Antimony at the silicon position (SbSi) in X1-lanthanum oxyorthosilicate (1 in 4) was studied in r2SCAN+rVV10, where its net spin moment of the cell equals 1 μB and its largest spin moment on one atom equals 0.245 μB.

Within DFT (PBE), the (10-10) surface plane of hexagonal NaNbS<sub>2</sub> (sodium niobium sulfide) (P6<sub>3</sub>/mmc, #194) (14.8 Å film) is found to have a work function of 4.17 eV.

Al3Zn (P63/mmc) was studied in SevenNet-0 (machine-learned potential), where its elastic Debye temperature equals 256.9 K.

rhombohedral magnesium silicon nitride (R3m, #160) was studied in PET-OMat-S+D3(BJ) (machine-learned potential), where its shear modulus (Hill average) equals 86.52 GPa and its Young's modulus (Hill average) equals 219.6 GPa. Experiment gives MgSiN2 (Pna21) a shear modulus of 113 GPa (powder) and a Young's modulus of 281 GPa (powder).

ferrite (iron) was studied in r2SCAN meta-GGA, where its density of states within about 0.2 eV of the Fermi level equals 0.698 states/eV per atom, its mean Fermi velocity equals 4.583 10⁵ m/s, its spin polarisation near the Fermi level equals -65.02 % and its largest spin moment on one atom equals 2.759 μB. As measured, Fe (Im-3m) has an ordered moment of 2.22 μB (bcc, for Fe, polarised neutron diffraction).

The (10-10) surface plane of hexagonal Mn<sub>3</sub>Pt intermetallic (P6<sub>3</sub>/mmc, #194) (8.9 Å film) was studied in DFT (PBE) (remark: doubtful: it includes the strain energy of another functional's geometry), where its surface energy equals 2.60 J/m².

A neutral titanium-on-platinum antisite (TiPt) in MgAgAs-type TiPtGe (48-atom cell) was studied in HSEsol, where its theoretical widest gap near the Fermi level equals 0.358 eV, its theoretical gap between filled and empty levels equals 0.000 eV, its net spin moment of the cell equals 4 μB and its largest spin moment on one atom equals 1.107 μB.

Antimony at the selenium position (SbSe) (next to 3 Mo) in trigonal NbMoS<sub>2</sub>Se<sub>2</sub> (P3m1, #156) (1 in 8) was studied in PBE+D3(BJ), where its lattice constant a equals 3.296 Å, its lattice constant c equals 12.21 Å, its mean distance from the doped site to its 3 nearest neighbours equals 2.781 Å and its change in volume per atom equals 0.238 %.

Within DFT (PBE), a neutral Li vacancy in ferroelectric LiTaO3 (R3c) (40-atom cell) is found to have a theoretical widest gap near the Fermi level of 3.459 eV and a theoretical gap between filled and empty levels of 0.000 eV. In experiments on undoped LiTaO3 (R3c), the band gap is 4.71 eV (UV absorption edge).

The (001) surface of C49 TiSi2 (Cmcm) (7.1 Å film) was studied in DFT (PBEsol), where its work function equals 4.48 eV. Measurements on TiSi2 (Fddd) find a work function of 3.95 eV.

the (0 1 0) rhombohedral ordered In<sub>0.8</sub>Al<sub>0.2</sub>P<sub>0.6</sub>Sb<sub>0.4</sub> surface (R3m, #160) (6.4 Å film) was studied in DFT (PBE), where its electron affinity equals 4.48 eV.

Within DFT (PBE), the (10-10) surface of Ta2NbC3 (P-3m1) (8.2 Å film) is found to have a work function of 4.22 eV.

Al substituting for Ge (site 1 of 2) in SnGeSiN4 (Pm) (1 in 4) was studied in DFT (PBE), where its lattice constant a equals 8.208 Å, its lattice constant b equals 3.145 Å, its lattice constant c equals 8.295 Å, its mean distance from the doped site to its 4 nearest neighbours equals 1.860 Å and its change in volume per atom equals 0.255 %.

Within DFT (PBEsol), tetragonal TaRuNiAl intermetallic (P4mm, #99) is found to have an elastic Debye temperature of 335.2 K.

Within DFT (PBE), a sheet of 3R-WS2 (R3m) (2 layers) (remark: doubtful) is found to have an ionization potential of 5.33 eV. Measurements on WS2 (R3m) find an ionisation energy of 5.74 eV (film, 1 layer).

Sulfur at the chlorine position (SCl) in monoclinic BaPCl (Cc, #9) (under -3% of biaxial strain in the (001) plane (on the ordered crystal's own axes), 12.5% S) was studied in HSE06@PBE (remark: doubtful), where its net spin moment of the cell equals 1 μB.